Simulation summary

formula  space group  system  functional  remark  ω_max(Γ) [1/cm]  lab value
rock-salt silver chloride  #225  -1.6% uniaxial strain along [111]  r²SCAN  without LO-TO splitting  118  unstrained AgCl (Fm-3m): highest zone-centre phonon = 119 cm⁻¹ (25 K, far-infrared reflection)